DFT results

Calculations on R-diniobium pentoxide with r2SCAN+rVV10 yield a calculated minimum direct energy gap of 3.347 eV. Measurements on Nb2O5 (orthorhombic T-phase, Pbam) find a band gap of 3.42 eV (powder, UV-vis spectroscopy).